Simulation summary

| Compound | Symmetry | Functional | Bulk modulus [GPa] | measured |
|---|---|---|---|---|
| Mg3VS4 | Cmmm | DFT-r2SCAN | 84 | - |
| Ba2Nb5O9 | P4/mmm | DFT-r2SCAN | 194 | - |
| V12Ag11O36 | C2 | r2SCAN+U | 36 | - |
| BaHf3N4 | R-3m | DFT-r2SCAN | 193 | - |
| SnTiCu2Cs2O6 | P2/c | r2SCAN+rVV10 | 36 | - |
| Be17Hf2 | R-3m | DFT-r2SCAN | 134 | - |
| Zn24S23 | Pm | DFT-r2SCAN | 74 | - |
| Nd2La3Ge3 | P63/mcm | DFT-r2SCAN | 55 | - |
| Mg5TeSe3S | P3m1 | DFT-r2SCAN | 65 | - |
| MoO2 | I41/a | DFT-r2SCAN | 285 | - |
| MnN | P4/mmm | r2SCAN+U | 95 | MnN (I4/mmm): bulk modulus 173 GPa (powder, X-ray diffraction in a diamond anvil cell) |
| YB3C3 | Pm-3n | DFT-r2SCAN | 263 | - |
| Y11GeW12O48 | P1 | r2SCAN+U | 107 | - |
| Al2Te2O9 | R-3c | DFT-r2SCAN | 213 | - |
| Ru5Ni7La4Sr2 | C2/m | DFT-r2SCAN | 112 | - |
| Cd2Rh5SiB2 | Pmc21 | DFT-r2SCAN | 181 | - |
| NbCs6Sb3 | P21/m | r2SCAN+rVV10 | 16 | - |
| HgAl2SiAs4 | I-4 | r2SCAN+rVV10 | 75 | - |
| Cu4Ac3Si4 | P-4m2 | DFT-r2SCAN | 88 | - |
| Ti5NaO4 | P-3m1 | r2SCAN+rVV10 | 177 | - |
| AlHf3Si2 | Cmcm | DFT-r2SCAN | 146 | - |
| alpha-AgVO3 | C2/c | r2SCAN+rVV10 | 65 | - |
| Re4W8TaSi26 | I4/m | DFT-r2SCAN | 233 | - |
| 2H-BaMnO3 | P63/mmc | r2SCAN+rVV10 | 99 | - |